DFT (r2SCAN) predicts that MgGeNBi in P3m1 has a volume of 21.8 Å³/atom.
BLYP gives ZnCu in Pmma a volume of 13.5 Å³/atom. As measured, ZnCu (Pm-3m) has a volume of 12.77 Å³/atom (diffraction).
GFN1-xTB (tight binding) predicts that ordered Sn0.25Si1.25Ge0.5C in P3m1 ((10-10)-plane biaxial strain: +1.5%) has a volume of 15.3 Å³/atom.
PW91 predicts that Rb2K2Se3S3 in Cm has an electron effective mass of 0.53 m_e.
DFT-PBE predicts that ordered Sn0.5Si0.5O2 in P2 has a computed band gap of 2.65 eV.
DFT-PBEsol predicts that CoNi2Cu2 in R3m (external pressure of 5 GPa) has a lattice constant a of 2.448 Å, a lattice constant c of 30.25 Å, a density of 9.627 g/cm³, a mean distance to the nearest neighbour of 2.430 Å, a shortest distance from Co to its first shell of neighbours of 2.403 Å and a longest distance from Co to its first shell of neighbours of 2.496 Å.
HSE06@PBE gives S in P3121 ((11-20) biaxial strain, ε∥ = +2.4%, ε⊥ = 0) a computed band gap of 2.58 eV. When unstrained S (Fddd) is measured, the band gap is 2.65 eV (direct).
DFT-PBE gives ScIn2AlO6 in Cm (-0.5% strain applied along the [100] axis) a lattice constant a of 13.05 Å, a lattice constant b of 3.275 Å, a lattice constant c of 6.261 Å, a density of 5.054 g/cm³, a mean distance to the nearest neighbour of 1.956 Å and a shortest distance from In to its first shell of neighbours of 2.008 Å.
DFT-PBE gives MgMn3S4 in P-4m2 a magnetic moment of 0.00 μB/atom.
DFT (r2SCAN) gives Rb2CaNiF6 in R-3m a magnetic moment of 0.20 μB/atom.
DFT-PBEsol predicts that HfZrO4 in I41/a (+2.4% uniaxial strain along [001]) has a computed smallest direct gap of 4.375 eV.
DFT-PBEsol gives Co2AgPd in P-6m2 a magnetic moment of 0.98 μB/atom.
DFT-PBE gives layered LiCoO2 ((0001)-plane biaxial strain: +3%) a lattice constant a of 2.933 Å, a lattice constant c of 13.76 Å, a density of 4.754 g/cm³, a mean distance to the nearest neighbour of 2.004 Å, a shortest distance from O to its first shell of neighbours of 1.958 Å and a longest distance from O to its first shell of neighbours of 2.142 Å. Experimentally, unstrained LiCoO2 (R-3m) has a = 2.818, c = 14.066 Å (diffraction). Experimentally, unstrained LiCoO2 (layered, R-3m) has a density of 5.1 g/cm³ (theoretical density).
DFT-PBEsol gives a two-dimensional crystal of GaTe an ionization potential of 5.34 eV.
DFT (LDA) predicts that Pb2HfZrO6 in P4/mmm (remark: doubtful) has an electron effective mass of 0.27 m_e.
DFT-PBEsol gives hexagonal Gd2O3 in P-3m1 (-3% strain along [11-20], no Poisson relaxation) (remark: doubtful) an electron effective mass of 3.27 m_e.